When the (11-20) surface plane of TaWC in P3m1 (7.7 Å film) is calculated with LDA, the computed band-gap energy is 0.00 eV.

When the (100) surface plane of InGaSTe in Pmn21 (4.1 Å film) is calculated with HSE06@PBE (remark: doubtful), the computed band-gap energy is 1.01 eV.

We ran GLLB-SC on the (10-10) surface plane of wurtzite GaAs in P63mc (3.4 Å film) and found that its computed band-gap energy is 2.90 eV. Measurements on bulk GaAs (cubic, F-43m) find a band gap of 1.42 eV (direct).

We ran HSE06@PBE on AlIn2GaO6 in R3 and found that its computed band-gap energy is 3.47 eV.

When InGa2P2As in Imm2 is calculated with HSE06@PBE, the computed band-gap energy is 1.51 eV.

When a (100) slab of NaFeAs (about 14 Å thick (on the ordered crystal's own axes), with Pb for the outermost As) is calculated with PBE (remark: doubtful), the computed band-gap energy is 0.00 eV.

We ran WC on the (11-20) surface plane of ZrNbBSi in R3m (3.4 Å film) (remark: doubtful: the gap is so narrow that the bands may be crossed or inverted) and found that its computed band-gap energy is 0.02 eV.

When the (100) surface of CuGaS2 in Pmn21 (5.7 Å film) is calculated with PBE+D3, the computed band-gap energy is 1.00 eV. Experimentally, bulk CuGaS2 (phase not stated) has a band gap of 2.4 eV (direct).

When CdSiN2 in R3m is calculated with PBEsol, the computed band-gap energy is 0.00 eV.

We ran HSE06 on the (110) surface plane of Pb4TeSSe2 in P4mm (15.4 Å film) and found that its computed band-gap energy is 0.87 eV.

We ran PBEsol on the (010) surface of BiSeI in Pnma (8.5 Å film) and found that its computed band-gap energy is 1.71 eV. In experiments on bulk BiSeI (SbSI type, Pnma), the band gap is 1.32 eV.

We ran HSE06@PBE on the (010) surface plane of AgTlTe in Pnma (4.9 Å film) and found that its computed band-gap energy is 1.10 eV.

When Al3As2Sb in Imm2 is calculated with HSEsol, the computed band-gap energy is 1.64 eV.

We ran HSE06@PBE on a two-dimensional crystal of H5As3O10 in P-1 (2 layers) and found that its computed band-gap energy is 5.11 eV.

When NaAg3C2O6 in P-3m1 is calculated with PBEsol+D3, the computed band-gap energy is 0.67 eV.

We ran HSE06@PBE on the (110) surface plane of LiAgF2 in I-42d (3.7 Å film) and found that its computed band-gap energy is 4.54 eV.

We ran HSE06@PBE on the (001) surface plane of scheelite-type ZrGeO4 (10.5 Å film) and found that its computed band-gap energy is 5.87 eV.

We ran HSE06@PBE on MgZn3S2Se2 in P3m1 and found that its computed band-gap energy is 2.62 eV.

We ran PBEsol on the (11-20) surface of Co2GaAl2 in P3m1 (6.0 Å film) and found that its computed band-gap energy is 0.00 eV.

When a two-dimensional crystal of rhombohedral MoS2 (1 layer) is calculated with LDA, the computed band-gap energy is 1.78 eV.

We ran rev-vdW-DF2 on the (010) surface of gamma-Y2Si2O7 in P21/c (16.2 Å film) and found that its computed band-gap energy is 4.13 eV.

We ran PBEsol on HfTa3Se8 in Pmmm and found that its computed band-gap energy is 0.00 eV.

When FeAsS in P21/c is calculated with r2SCAN+rVV10, the computed band-gap energy is 0.93 eV. When FeAsS (P21/c) is measured, the band gap is 0.78 eV.

We ran PBE0@PBE on a two-dimensional crystal of SnPb3O4 in I4mm (1 layer) and found that its computed band-gap energy is 3.96 eV.

When VZrCN in P3m1 is calculated with PBE, the computed band-gap energy is 0.00 eV.

We ran HSE06 on zincblende AlP in F-43m and found that its computed band-gap energy is 2.30 eV. In experiments on it, the band gap is 2.45 eV (300 K, indirect).

We ran r2SCAN on the (100) surface plane of CaBeTiPb2 in P4/nmm (6.7 Å film) and found that its computed band-gap energy is 0.00 eV.

When the (001) surface of AuBe in P213 (11.6 Å film) is calculated with LDA, the computed band-gap energy is 0.00 eV. As measured, bulk AuBe (P213) has a band gap of 0 eV (a metal, no gap).

When a (110) slab of PbSe (about 13 Å thick, with Cd for the outermost Pb) is calculated with r2SCAN+rVV10, the computed band-gap energy is 0.49 eV.

When the (010) surface plane of HfZrO4 in Pc (5.0 Å film) is calculated with HSE06@PBE, the computed band-gap energy is 5.23 eV.

When the (11-20) surface plane of Cu2InAlO4 in P-3m1 (7.8 Å film) is calculated with PBE+U+D3(BJ), the computed band-gap energy is 0.50 eV.

We ran r2SCAN on the (001) surface of Ni3Sn4 in C2/m (5.0 Å film) and found that its computed band-gap energy is 0.00 eV. Experimentally, bulk Ni3Sn4 (C2/m) has a band gap of 0 eV (metallic, no gap).